Q: What does DFT-PBEsol give for UCdO$_{4}$ (uranium cadmium oxide) (Cmmm) (+0.8% uniaxial strain along [001])?
A: The lowest zone-center optical phonon frequency (negative if imaginary) is 85.27 cm^-1, the mean electronic dielectric constant ε$_{∞}$ is 5.435 and the polarization-averaged long-wavelength refractive index is 2.331.

Task: estimate the LDA (VWN) result for CsCaP (P4/nmm).
Answer: effective mass of electrons 0.33 m0

Task: estimate the DFT-PBEsol result for Bi5GeS5 (C2/m).
Answer: reflectance at 589 nm 62.54 %, real part of the complex refractive index at 589 nm 3.991, k (589 nm) 4.207, real part of the complex refractive index at 193 nm 1.094 and k (193 nm) 1.273

Q: What does PBE0 give for Ba2BiO3F (P4/nmm)?
A: The calculated band gap is 2.58 eV.

Q: What does DFT-r2SCAN give for Pt2Cu4Al (C2/m)?
A: The D(E) averaged from about 0.2 eV below to about 0.2 eV above E$_{F}$ is 0.325 states/eV per atom.

Q: What does DFT-PBEsol give for Li$_{2}$BrI (P4/mmm) (remark: without LO-TO splitting)?
A: The highest phonon wavenumber at q = 0 (without LO–TO splitting) is 274 cm^-1.

Task: estimate the BEEF-vdW result for Nb$_{3}$BC$_{3}$ (Imm2).
Answer: E$_{form}$ -0.19 eV atom⁻¹

Task: estimate the PET-MAD-S 1.6 (machine-learned potential) result for Cd2Hg2SSe3 (P3m1).
Answer: atomic volume 28.4 A^3/atom

Task: estimate the DFT-HSE06 result for Sc$_{2}$Ag$_{2}$Cu$_{2}$MgIn (P$\bar{4}$m2).
Answer: E$_{form}$ -0.28 eV atom⁻¹

Task: estimate the DFT (LDA) result for nitrogen (P6$_{3}$/mmc) (+2% biaxial strain in the (0001) plane).
Answer: atomic volume 18.0 A^3/atom

Q: What does DFT-HSE06 give for BaHfS$_{4}$ (barium hafnium sulfide) (C2/c)?
A: The E$_{form}$ is -1.56 eV atom⁻¹.

Q: What does EAM (force field) give for Mo$_{6}$Ni$_{7}$ intermetallic (R$\bar{3}$m)?
A: The atomic volume is 13.4 A^3/atom.

Q: What does DFT-PBEsol give for Mg$_{3}$NiO$_{4}$ (magnesium nickel oxide) (Cmmm)?
A: The Hill-averaged shear modulus G$_{H}$ is 116.9 GPa, the Young's modulus (Voigt–Reuss–Hill average) is 285.8 GPa, the highest Γ-point phonon frequency of the simulation cell is 550.1 cm^-1, the maximum atom-resolved spin moment is 1.558 Bohr magnetons, the Voigt-Reuss-Hill Poisson ratio ν$_{VRH}$ is 0.222 and the longitudinal wave speed c$_{L}$ in a polycrystal is 8.614 km s⁻¹.

Task: estimate the PET-OMat-S+D3(BJ) (machine-learned potential) result for S (P3221) (+0.5% uniaxial strain along [0001]).
Answer: atomic volume 23.4 A^3/atom
Experimentally, unstrained S (Fddd) has a volume of 25.52 Å³/atom (diffraction).

Q: What does HSE06+D3(BJ) give for C$_{2}$H$_{3}$N$_{5}$O$_{2}$ (P2$_{1}$2$_{1}$2$_{1}$)?
A: The calculated minimum direct band gap is 4.972 eV.

Q: What does DFT-PBEsol give for Ca$_{2}$MnS$_{3}$ (calcium manganese sulfide) (C2/m) (at 2 GPa)?
A: The effective mass of electrons is 0.59 m0.